DFT results

Task: estimate the PBE result for tetragonal BaTiO$_3$ (remark: without LO-TO splitting).
Answer: maximum zone-center phonon frequency (no LO-TO splitting) 573 cm^-1
In the lab, it shows a highest zone-centre phonon of 515 cm⁻¹ (single crystal, Raman).